Calculated properties

According to DFT (r2SCAN), FeRbO<sub>3</sub> in R-3m, rhombohedral has a volume of 13.7 Å³ per atom. At the hybrid DFT (HSE06) level, HgAg<sub>2</sub>GeS<sub>3</sub>Te in Cm, monoclinic (+1.5% isotropic strain within the (001) plane) shows a volume of 25.5 Å³ per atom. At the PET-MAD-S 1.6 (machine-learned potential) level, SnZn<sub>2</sub>AuSr in I4mm, tetragonal shows a volume of 22.8 Å³ per atom. At the PET-OMAD-S (machine-learned potential) level, magnesium sulphide in R3m, rhombohedral shows a volume of 22.5 Å³ per atom. As measured, MgS (Fm-3m) has a volume of 17.61 Å³/atom (diffraction). At the DFT (r2SCAN) level, GaInCuAuTe<sub>4</sub> in I-4, tetragonal shows a volume of 30.2 Å³ per atom. According to PET-OMat-S (machine-learned potential), Ga<sub>2</sub>AlCo<sub>2</sub> in P-3m1, trigonal has a volume of 13.8 Å³ per atom. According to DFT-PBEsol, Nb<sub>2</sub>TiBaO<sub>8</sub> in P-3m1, trigonal (uniaxially strained by -1.5% along [11-20]) has a volume of 16.6 Å³ per atom. At the GFN1-xTB (tight binding) level, B<sub>3</sub>AlP<sub>3</sub>As in Amm2, orthorhombic (4.5 GPa) shows a volume of 14.1 Å³ per atom. At the DFT (r2SCAN) level, ordered Ba<sub>0.5</sub>Sr<sub>0.5</sub>Au<sub>2</sub> in P6/mmm, hexagonal shows a volume of 26.9 Å³ per atom. At the SevenNet-l3i5 (machine-learned potential) level, CdMg<sub>2</sub>N<sub>2</sub> in C2/m, monoclinic shows a volume of 15.2 Å³ per atom. At the r2SCAN0+SOC level, ordered In<sub>0.6</sub>Al<sub>0.4</sub>Sb<sub>0.4</sub>As<sub>0.6</sub> in R3m, rhombohedral (uniaxially strained by -1% along [1-100]) shows a volume of 28.1 Å³ per atom. At the rigid-ion Morse (force field) level, ordered Mg<sub>0.75</sub>Zn<sub>0.25</sub>O in C2/m, monoclinic shows a volume of 9.4 Å³ per atom. According to DFT-PBEsol, In2NP in P3m1 (+1.5% biaxial strain in the (0001) plane) has a volume of 20.4 Å³ per atom. At the PET-MAD-S 1.6 (machine-learned potential) level, SrBa<sub>3</sub>AsSbBr<sub>2</sub> in Pm, monoclinic shows a volume of 39.4 Å³ per atom. According to PET-OMat-S (machine-learned potential), Ti3Ga2 in R-3m has a volume of 16.3 Å³ per atom. According to DFT (LDA), ordered Sc<sub>0.25</sub>Ga<sub>0.25</sub>Al<sub>0.5</sub>N in R3m, rhombohedral (+0.75% isotropic strain within the (0001) plane) has a volume of 11.5 Å³ per atom. According to DFT-PBEsol, ordered LiAlS<sub>0.5</sub>Se<sub>1.5</sub> in C2, monoclinic has a volume of 22.0 Å³ per atom. At the DFT (r2SCAN) level, K2CdSnS4 in I-42m shows a volume of 25.7 Å³ per atom. At the MACE-MPA-0 (machine-learned potential) level, zirconium orthogermanate in Cmmm, orthorhombic (+3% isotropic strain within the (001) plane) shows a volume of 12.0 Å³ per atom. In experiments on unstrained ZrGeO4 (I41/a), the volume is 10.41 Å³/atom (diffraction). According to DFT-PBEsol, MoCuZn in P4mm has a volume of 13.4 Å³ per atom. According to DFT-PBEsol, lithium indium sulfide in P-4m2, tetragonal has a volume of 22.3 Å³ per atom. In experiments on LiInS2 (Pna21), the volume is 22.43 Å³/atom (diffraction). According to HSEsol, FeAsTe in P2<sub>1</sub>/c, monoclinic has a volume of 17.1 Å³ per atom. At the rigid-ion Morse (force field) level, ordered Sr<sub>1.5</sub>Ca<sub>0.5</sub>Si<sub>0.5</sub>Ge<sub>0.5</sub>O<sub>4</sub> in C2, monoclinic shows a volume of 15.5 Å³ per atom. According to SevenNet-0 (machine-learned potential), Fe<sub>4</sub>TiSc in F-43m, cubic has a volume of 13.5 Å³ per atom. According to vdW-DF-cx, ScIn2AlN4 in R-3m has a volume of 11.4 Å³ per atom. At the BEEF-vdW level, Mg6SeTe5 in R3 (+2% biaxial strain in the (10-10) plane) shows a volume of 34.2 Å³ per atom. At the GFN1-xTB (tight binding) level, Ga3InN4 in R3m shows a volume of 13.9 Å³ per atom. At the LC-ωPBE+SOC level, MgPb4Te4Se in C2/m shows a volume of 30.9 Å³ per atom. At the HISS level, SnCrO<sub>2</sub> in P6<sub>3</sub>/mmc, hexagonal shows a volume of 13.1 Å³ per atom. According to r2SCAN-L, ZnBeO<sub>2</sub> in I-42d, tetragonal has a volume of 9.1 Å³ per atom. According to MACE-MPA-0 (machine-learned potential), InZnNb<sub>4</sub>Hf<sub>4</sub> in Cmmm, orthorhombic has a volume of 19.8 Å³ per atom. At the PET-OMat-S (machine-learned potential) level, YCa<sub>2</sub>S<sub>3</sub> in P-3m1, trigonal (uniaxially strained by -1.5% along [0001]) shows a volume of 22.2 Å³ per atom.